Simulation summary

With r2SCAN meta-GGA, we obtain for tetragonal ThGeSe (space group I4/mmm) an interband ε2 (0.5 eV) of 20, an interband ε2 (0.75 eV) of 3.5, an interband ε2 (1 eV) of 1.4, an interband ε2 (1.25 eV) of 3.9, an interband ε2 (1.5 eV) of 7.5 and an interband ε2 (2 eV) of 7.0.

With r2SCAN+rVV10, we obtain for PtPSe4 (space group C2/m) a states at the Fermi level per eV per atom of its element (Pt 5d) of 0.29, a states at the Fermi level per eV per atom of its element (P 3p) of 0.050 and a states at the Fermi level per eV per atom of its element (Se 4p) of 0.43.

With r2SCAN meta-GGA, we obtain for cubic AgPd4Y (space group F-43m) a mean Bader basin volume (Y) of 14.7 Å³, a mean Bader basin volume (Pd) of 17.7 Å³ and a mean Bader basin volume (Ag) of 19.3 Å³.

With r2SCAN meta-GGA, we obtain for monoclinic V3Sc2Si4 (space group P21/c) an electrons per atom (filled shells, Sc 3d) of 2.1, a band centre from the Fermi level (filled shells, Sc 3d) of -2.10 eV, an electrons per atom (filled shells, V 3d) of 4.1, a band centre from the Fermi level (filled shells, V 3d) of -1.71 eV, an electrons per atom (filled shells, Si 3p) of 3.1 and a band centre from the Fermi level (filled shells, Si 3p) of -3.27 eV.

Calculations on cubic ZnMgYLa (space group F-43m) with r2SCAN meta-GGA yield a wavelength (dip in reflectance) of 520 nm and a reflectance (dip in reflectance) of 50 %.

With r2SCAN meta-GGA, we obtain for cubic InFe6La12 (space group Im-3) a states at the Fermi level of 0.97 per eV per atom.

With r2SCAN+rVV10, we obtain for monoclinic Sn4SbTeSe2 (space group P2/m) a plasma frequency of 4.14 eV, a rms Fermi velocity of 6.86 ×10⁵ m/s, a resistivity times mean free path of 21.4 ×10⁻¹⁶ Ω m², a lowest plasma frequency of 4.00 eV, a highest plasma frequency of 4.21 eV and a resistivity times mean free path along best axis of 20.4 ×10⁻¹⁶ Ω m².

With r2SCAN meta-GGA, we obtain for RbAm(CO3)2 (space group C2/c) an electron density of states mass of 9.6 m_e, an effective density of conduction states at 300 K of 7.5e+20 per cm³, a distance to the next conduction band of its spin of 0.00 eV, a distance to the conduction bottom of the other spin of 2.50 eV, a hole mass of 6.5 m_e and a hole density of states mass of 5.1 m_e.

With r2SCAN meta-GGA, we obtain for Mg4P6N12S (space group I-43m) a shear modulus of 78.2 GPa, a Young's modulus of 201 GPa, a Poisson ratio of 0.28, a density of 2.82 g/cm³, a hydrostatic bulk modulus of 153 GPa and a universal anisotropy index of 0.29.

Calculations on triclinic C8H6ClN3O2S4 (space group P-1) with r2SCAN+rVV10 shifted to the HSE06 gap yield a calculated onset above band gap of 0.01 eV, an onset of direct absorption at 10 per μm of 2.20 eV, a direct absorption at 589 nm of 0.00 per μm and an efficiency of an ideal solar cell 0.5 μm thick by direct absorption of 16.4 %.

With r2SCAN meta-GGA, we obtain for monoclinic RuFeV2Sb2 (space group Pm) an elastic constant (C46) of -13.1 GPa.

With r2SCAN meta-GGA, we obtain for TlCu2MnS4 (space group I-42m) a permittivity at 633 nm (ε1) of 5.7 and a permittivity at 633 nm (ε2) of 4.8.

With r2SCAN+U, we obtain for RbTl2NpBr6 (space group P21/c) a site moments (Np) of 3.78 μB.

With r2SCAN meta-GGA, we obtain for LiBaPuS3 (space group Cmcm) a field gradient Vzz (Li) of -0.052 ×10²¹ V/m², a field gradient's asymmetry (Li) of 0.05, a quadrupole coupling size (Li) of 0.050 MHz, a highest NQR line (Li) of 0.025 MHz, a field gradient Vzz (Ba) of 1.75 ×10²¹ V/m² and a field gradient's asymmetry (Ba) of 0.46.

Calculations on monoclinic Ga2I3 (space group P21/c) with r2SCAN+rVV10 yield a volume of 36.7 Å³/atom. Measurements on Ga2I3 (P21/c) find a volume of 37.40 Å³/atom (diffraction).

With r2SCAN meta-GGA, we obtain for orthorhombic Ta2CaLi2O7 (space group Pnma) an energy of formation of -3.05 eV/atom.

With r2SCAN meta-GGA, we obtain for orthorhombic CuCoMg4La2 (space group Amm2) an elastic constant (C11) of 62.2 GPa, an elastic constant (C12) of 43.9 GPa, an elastic constant (C13) of 28.3 GPa, an elastic constant (C22) of 73.8 GPa, an elastic constant (C23) of 25.8 GPa and an elastic constant (C33) of 85.0 GPa.

With r2SCAN+U+rVV10, we obtain for triclinic CoSb2F12 (space group P-1) a quadrupole coupling size (Sb) of 67.7 MHz and a highest NQR line (Sb) of 20.1 MHz.

With r2SCAN meta-GGA, we obtain for ZrZnGe (space group I4/mmm) an interband ε2 (3 eV) of 17 and an interband ε2 (5 eV) of 14.

Calculations on tetragonal Li6NI2Br (space group I4/m) with r2SCAN meta-GGA yield an electron density of states mass of 0.33 m_e, an effective density of conduction states at 300 K of 4.8e+18 per cm³, a distance to the next conduction band of 0.61 eV, a hole mass of 7.7 m_e, a hole density of states mass of 8.9 m_e and an effective density of valence states at 300 K of 6.6e+20 per cm³.

Calculations on tetragonal GaPt2MgLa (space group I-4m2) with r2SCAN meta-GGA yield a quadrupole coupling size (Mg) of 0.579 MHz, a highest NQR line (Mg) of 0.174 MHz, a field gradient Vzz (Ga) of -1.37 ×10²¹ V/m², a field gradient's asymmetry (Ga) of 0.00, a quadrupole coupling size (Ga) of 5.66 MHz and a highest NQR line (Ga) of 2.83 MHz.

Calculations on PuHF (space group P4/nmm) with r2SCAN meta-GGA yield a calculated band gap of 0.00 eV.

With r2SCAN + SOC, we obtain for orthorhombic InAt (space group Cmcm) a valence spin splitting of 0.00 meV, a valence spin splitting coefficient α of 0.00 eV Å, a conduction spin splitting of 0.00 meV and a conduction spin splitting coefficient α of 0.00 eV Å.

With r2SCAN meta-GGA, we obtain for tetragonal ZnAuPdMn (space group I-4m2) a nearest neighbours (Mn–Au) of 2.75 Å, a nearest neighbours (Mn–Pd) of 2.75 Å and a nearest neighbours (Pd–Zn) of 2.75 Å.